formula; space group; case; method; remark; result; measured
HgMgNdRb; F-43m, No. 216; -; PET-OMat-S (machine-learned potential); "not the ground state; without LO-TO splitting"; top optical phonon 150 cm-1; -
ordered Ba0.75Sr0.25Te; Pm-3m, No. 221; -1% uniaxial strain along [110]; HSE06@PBE; -; calculated smallest direct gap 2.137 eV; -
Ag2La; P6/mmm, No. 191; -; PET-OMat-S (machine-learned potential); -; lowest optical phonon at the zone centre (negative if imaginary) 74.59 cm⁻¹; -
ordered Sn0.5Si0.25Ge0.25Se2; P-1, No. 2; -; PBEsol; -; density of states within about 0.4 eV of the Fermi level 0.250 states/eV per atom; -
ordered Si0.375Ge0.625; Cm, No. 8; -; PBEsol; -; mean distance from the Si site to its 4 nearest neighbours 2.397 Å; -
ZrPtPd2Ge2; P2/m; -; PBE; -; energy of formation -0.51 eV/atom; -
CoFePd; P3m1, No. 156; -; PBE; -; net moment 1.61 μB/atom; -
Co3GeSi2Ti3; P-62m, No. 189; -; SevenNet-l3i5 (machine-learned potential); -; volume 13.2 Å³/atom; -
CaS3; Pmm2, No. 25; at 0.5 GPa; PBEsol; -; change in volume -1.058 %; -
HfS3; -; sheet, on the lattice of TiS3; HSEsol; doubtful: the step to a band edge, which was taken from another method's bands, may not hold here; calculated smallest direct gap 1.095 eV; -
rhombohedral GeTe; -; +0.8% biaxial strain in the (0001) plane; PET-MAD-S 1.6 (machine-learned potential); -; volume 28.0 Å³/atom; unstrained GeTe (Fm-3m): volume = 27.27 Å³/atom (diffraction)
C5Ge3Si4Sn4; Pm, No. 6; -2.25% biaxial strain in the (100) plane; r2SCAN; -; "lattice constant a 6.450 Å; lattice constant b 3.453 Å; lattice constant c 11.81 Å; density 5.459 g/cm³; mean distance to the nearest neighbour 2.058 Å; shortest distance from Si to its first shell of neighbours 1.868 Å"; -